First-principles data

Within TPSS, YSc6N7 [C2/m] (+1% biaxial strain in the (010) plane) is found to have a calculated energy gap of 0.0 eV.
Within HSE06@PBE, InHF2 [P4/mmm] (+3% biaxial strain in the (001) plane, other dimensions held) is found to have a calculated energy gap of 2.1 eV.
SnCd₂MgO₄ [Amm2] was studied in HSE06@PBE, where its calculated energy gap equals 1.5 eV.
Mo₂S₃Se [P3m1] (+3% biaxial strain in the (0001) plane, other dimensions held) was studied in PBE0@PBE, where its calculated energy gap equals 1.5 eV. Experiment gives Mo2S3Se (alloy, P63/mmc) an optical gap of 1.79 eV (1 layer, photoluminescence).
Within GGA-PBEsol, TaLaCa₂N₄ [I-4m2] is found to have a calculated energy gap of 0.0 eV.
Within GGA-PBEsol, dolomite-type BaB₂SnO₆ (on the lattice of SrB2SnO6) is found to have a calculated energy gap of 4.2 eV.
LuYO₃ [P3m1] (+1.5% biaxial strain in the (0001) plane) was studied in GGA-PBEsol, where its calculated energy gap equals 3.9 eV.
Zr₄HfN₅ [I4/m] (-0.5% uniaxial strain along [001]) was studied in GGA-PBE, where its calculated energy gap equals 0.0 eV.
Within MS2, Si₂Bi₂O [I4/mmm] (at 2 GPa) is found to have a calculated energy gap of 0.0 eV.
Within HSE06@PBE, SiGe5N8 [Cc] is found to have a calculated energy gap of 4.2 eV.
Within SCAN, AlSc₂ [P6₃/mmc] (on the lattice of Sc2In) is found to have a calculated energy gap of 0.0 eV.
Within r2SCAN+D3(BJ), Mo2SSe3 [P-3m1] (-0.75% biaxial strain in the (0001) plane) is found to have a calculated energy gap of 0.7 eV.
Hf3ZrSe8 [Pmm2] was studied in r²SCAN, where its calculated energy gap equals 0.5 eV.
ZnCdS₂ [P3m1] (+1% biaxial strain in the (0001) plane) was studied in GW (G0W0 from PBE), where its calculated energy gap equals 2.3 eV.
ZnMgSSe [Pmm2] was studied in GW (G0W0 from PBE), where its calculated energy gap equals 3.1 eV.
Within GGA-PBE, a freestanding sheet of W₂S₃Se (-2% biaxial strain in its plane) is found to have a calculated energy gap of 1.8 eV.
Within HSE06@PBE, Al₂Ga₂P₃As [Amm2] (+1.2% uniaxial strain along [010]) is found to have a calculated energy gap of 2.1 eV.
3C-SiC (-3% biaxial strain in the (111) plane) was studied in PBE0@PBE, where its calculated energy gap equals 2.7 eV. In experiments on unstrained SiC (3C, zincblende, F-43m), the band gap is 2.4 eV (298 K).
Mg4CuSe5 [I4/mmm] (+1.5% biaxial strain in the (001) plane, other dimensions held) was studied in GGA-PBEsol, where its calculated energy gap equals 0.0 eV.
Au3In4Sn2 [P-3m1] (+1.5% uniaxial strain along [0001]) was studied in DFT-LDA, where its calculated energy gap equals 0.0 eV.
Within TPSS, Ti2Ga [P63/mmc] is found to have a calculated energy gap of 0.0 eV.
HfGeO₄ [P-4m2] was studied in GGA-PBE (remark: doubtful), where its calculated energy gap equals 0.9 eV.
InGa₂YN₄ [I-4m2] (on the lattice of YSc2InN4) was studied in DFT-LDA, where its calculated energy gap equals 0.0 eV.
Within GW (G0W0 from PBE), MgBaS₂ [R-3m] is found to have a calculated energy gap of 3.1 eV.